Calculated properties

EuSe (Fm-3m) by DFT (PBEsol) (remark: doubtful) -> density of states N(E) averaged over approximately E_F ± 0.2 eV 0.754 states/eV per atom, near-E_F spin polarization 82.20 %
ordered Nb0.5Ta0.5TiSi2 (Pmmm), pressure: 16 GPa by r2SCAN+rVV10 -> density of states N(E) averaged over approximately E_F ± 0.2 eV 0.461 states/eV per atom
TaWTe4 (P-6m2) by PW91 -> density of states N(E) averaged over approximately E_F ± 0.2 eV 0.491 states/eV per atom
VNbCB (R3m), +3% strain applied along the [0001] axis by DFT (PBE) -> density of states N(E) averaged over approximately E_F ± 0.2 eV 0.496 states/eV per atom, average electron speed at the Fermi level 3.559 10⁵ m/s, E(ε) − E(0) 9.274 meV per atom, uniaxial stress (tension positive) 9.837 GPa
LiInBiCl (P-6m2) by DFT (PBEsol) (remark: doubtful) -> density of states N(E) averaged over approximately E_F ± 0.2 eV 0.894 states/eV per atom
Hf2ZrCN2 (P-3m1), +3% uniaxial strain along [0001] by revPBE -> density of states N(E) averaged over approximately E_F ± 0.2 eV 0.265 states/eV per atom
AgAu2 (Immm), (001) in-plane biaxial strain of -4.5%, no out-of-plane cell relaxation by revPBE -> density of states N(E) averaged over approximately E_F ± 0.2 eV 0.256 states/eV per atom, average electron speed at the Fermi level 12.37 10⁵ m/s
PtNi3AuZn3 (P-4m2) by DFT (PBEsol) (remark: doubtful: the average over energy may be far from the value at the Fermi level itself, and can even change the other way) -> density of states N(E) averaged over approximately E_F ± 0.2 eV 0.668 states/eV per atom
CoIrCuAl (I-4m2) by r2SCAN meta-GGA -> density of states N(E) averaged over approximately E_F ± 0.2 eV 0.598 states/eV per atom, average electron speed at the Fermi level 4.262 10⁵ m/s, near-E_F spin polarization -38.05 %, largest single-site spin moment (m_max) 1.846 Bohr magnetons
Ti5C2N3 (R-3m), (0001) in-plane biaxial strain of -3%, no out-of-plane cell relaxation by MS2 -> density of states N(E) averaged over approximately E_F ± 0.2 eV 0.292 states/eV per atom, E(ε) − E(0) 42.51 meV per atom, average of the two in-plane principal stresses (tension taken as positive) -23.87 GPa
HfZrIr6B (P4mm) by vdW-DF-cx -> density of states N(E) averaged over approximately E_F ± 0.2 eV 0.403 states/eV per atom
L10 FeNi, pressure: 1.5 GPa by DFT-LDA -> density of states N(E) averaged over approximately E_F ± 0.2 eV 0.832 states/eV per atom, average electron speed at the Fermi level 3.542 10⁵ m/s, near-E_F spin polarization 2.59 %, largest single-site spin moment (m_max) 2.252 Bohr magnetons [expt.: FeNi (alloy, Fm-3m) at ambient pressure: ordered moment 2.6 μB (for Fe, neutron diffuse scattering)]
NbPdGe (P4/nmm) by AM05 -> density of states N(E) averaged over approximately E_F ± 0.2 eV 0.667 states/eV per atom
Ag2Au2PF (P4mm), at 10 GPa by optB88-vdW -> density of states N(E) averaged over approximately E_F ± 0.2 eV 0.365 states/eV per atom
WPI (P-6m2) by r2SCAN+rVV10 -> density of states N(E) averaged over approximately E_F ± 0.2 eV 0.653 states/eV per atom
Nb2BAs (P63/mmc), keeping the Nb2CAs lattice by DFT-LDA -> density of states N(E) averaged over approximately E_F ± 0.2 eV 0.303 states/eV per atom